Simulation summary

When indium yttrium aluminum nitride (InYAl2N4) in P3m1 (+3% biaxial strain in the (0001) plane, other dimensions held) is calculated with evGW@r²SCAN, the calculated minimum direct band gap is 2.426 eV.
We ran HSEsol on CsNa2Bi in Fm-3m and found that its calculated minimum direct band gap is 0.604 eV and its directionally averaged hole effective mass (harmonic mean) is 0.138 m_e.
When Mg2AgGaSeS3 in Cm is calculated with MN12-SX, the calculated minimum direct band gap is 3.115 eV.
In the lab, unstrained BaZrO3 (cubic perovskite, Pm-3m) shows a smallest direct gap of 4.86 eV (UV-visible transmittance). When BaZrO3 in R-3 (on the lattice of SrZrO3) is calculated with r2SCAN meta-GGA (remark: doubtful: two programs disagree under PBEsol), the calculated minimum direct band gap is 4.945 eV.
When C4H12F4O2S2Sn2 in P-1 (at 1.5 GPa) is calculated with HSE06+D3(BJ), the calculated minimum direct band gap is 5.432 eV.
We ran rev-vdW-DF2 on RbVOCl4 in C2 and found that its calculated minimum direct band gap is 1.169 eV.
When CBr2Se4 in Pna21 (+0.75% uniaxial strain along [010]) is calculated with HSE06+D3, the calculated minimum direct band gap is 2.684 eV, the energy difference ΔE with respect to the unstrained lattice is 0.016 meV per atom and the applied uniaxial stress (σ > 0 for tension) is 0.047 GPa.
Experimentally, unstrained AgGaS2 (chalcopyrite, I-42d) has a band gap of 2.55 eV. We ran vdW-DF on chalcopyrite AgGaS2 in I-42d (+1.6% biaxial strain in the (110) plane) and found that its calculated minimum direct band gap is 1.313 eV.